First-principles data

Crystal & Space group & System & Method & Remark & Result & expt. \\
\hline
PtAgCu6 & P4/mmm & - & r2SCAN-L & - & volume 13 Å^3/atom & - \\
Cd2Mg3S3Se2 & R3m & - & HSE06 & - & E_f -1.2 eV/atom & - \\
orthorhombic Ga3AlAsBi3 & Pmm2 & - & PET-OMat-S (machine-learned potential) & - & polycrystalline shear modulus in the Voigt-Reuss-Hill approximation 22.97 GPa; VRH Young's modulus 57.74 GPa; Hill-averaged Poisson ratio 0.257; longitudinal acoustic velocity (polycrystalline average) 3.336 km s⁻¹; isotropic aggregate VS 1.909 km s⁻¹; Debye characteristic temperature from elastic data 201.2 K & - \\
cubic Hg3Te2Cl2 & I213 & - & HSE06 & - & lattice parameter a 9.575 Å; density ρ 7.021 g/cm³; mean nearest-neighbour distance 2.777 Å & a = 9.326 Å (cubic), density = 7.12 g/cm³ (powder) \\
orthorhombic IrAsTe & Pmn21 & biaxially strained by -1% in the (100) plane & r²SCAN & - & min. optical phonon freq. at Γ (imag. as negative) 100.3 cm-1 & - \\
CrVO4-type InPO4 & - & - & SevenNet-l3i5 (machine-learned potential) & doubtful: it relaxed to a cell whose proportions differ from the given one's by over 8% & E_f -2.0 eV/atom & - \\
ThSi2-type YSi2 & - & ε = +3% along [100], all other strain components zero & HISS & - & average DOS within approximately ±0.2 eV of the Fermi level 0.290 states/eV per atom; strain-induced change in total energy 5.994 meV/atom; applied uniaxial stress (σ > 0 for tension) 3.501 GPa & - \\
monoclinic CdAg2SiS3Se & Cm & - & PBEsol & - & min. optical phonon freq. at Γ (imag. as negative) 33.99 cm-1 & - \\
tetragonal GaAgSe2 & P42/m & cell parameters taken from AuGaSe2 & DD-PBE0 & - & computed E_gap 3.5 eV & unstrained GaAgSe2 (I-42d): band gap = 1.8 eV \\
orthorhombic Al3GaInAs5 & Imm2 & - & SOGGA & doubtful: it includes the strain energy of another functional's geometry & E_f -0.3 eV/atom & - \\
orthorhombic CuNi & Pmma & cell parameters taken from PtCu & HSE12 & - & net magnetic moment μ 0.5 μB/atom & - \\
NbV2Au9 & P-3m1 & - & PBEsol+SOC & doubtful & average DOS within approximately ±0.4 eV of the Fermi level 1.206 states/eV per atom; largest atomic spin magnetic moment 2.459 μB; largest magnitude of the atomic orbital moment μL 0.057 μB & - \\
YNi2Si2 & I4/mmm & +2% biaxial strain in the (110) plane & r²SCAN & - & lattice parameter a 3.955 Å; c lattice constant 9.680 Å; density ρ 5.761 g/cm³; mean nearest-neighbour distance 2.444 Å; distance from nickel to the closest atom in its first coordination shell 2.302 Å; maximum first-shell bond length around nickel 2.302 Å & unstrained YNi2Si2 (I4/mmm): a = 3.963, c = 9.544 Å (powder X-ray diffraction) \\
orthorhombic HgCdZn2S3Se & Amm2 & biaxially strained by +0.75% in the (100) plane & ωB97X & - & computed E_gap 6.0 eV & - \\
monoclinic MoZrS4 & Cm & - & r2SCAN+D3(BJ) & - & volume 20 Å^3/atom & - \\
PdGeS4 & P2/m & at 2 GPa & optPBE-vdW & - & volume 19 Å^3/atom & - \\
cubic SnAuIn & F-43m & - & WC & - & average DOS within approximately ±0.2 eV of the Fermi level 0.350 states/eV per atom; average vF 10.66 10⁵ m/s & - \\
orthorhombic Cd2Cu2KCsS4 & Cmm2 & - & LDA+U & - & harmonic average of the effective mass of holes over crystal directions 1.226 m0; maximum zone-centre phonon frequency ω_max of the modelled cell 410.7 cm-1 & - \\
rhombohedral GaNH2 & R3m & - & HSE06+D3(BJ) & - & volume 10 Å^3/atom & - \\
Sr3CaHg8 & Cm & - & HSE06 & - & average DOS within approximately ±0.4 eV of the Fermi level 0.492 states/eV per atom & - \\
orthorhombic HfSi2GeO8 & Cmm2 & - & vdW-DF-cx & - & conduction-band effective mass 0.46 m0 & - \\
rhombohedral Cd4BeS2Te3 & R3m & - & PET-MAD-S 1.6 (machine-learned potential) & - & volume 28 Å^3/atom & - \\
trigonal HgB2C8N8 & P-3m1 & biaxially strained by -3% in the (0001) plane & HSE06+D3 & - & lattice parameter a 7.596 Å; c lattice constant 6.119 Å; density ρ 2.337 g/cm³; mean nearest-neighbour distance 1.257 Å; distance from nitrogen to the closest atom in its first coordination shell 1.148 Å; maximum first-shell bond length around nitrogen 1.153 Å & unstrained HgB2C8N8 (P-3m1): a = 7.817, c = 6.017 Å \\
monoclinic Bi2Pd8PtNi & C2/m & - & PBEsol & - & longitudinal acoustic velocity (polycrystalline average) 4.105 km s⁻¹; isotropic aggregate VS 1.688 km s⁻¹; Debye characteristic temperature from elastic data 227.1 K & - \\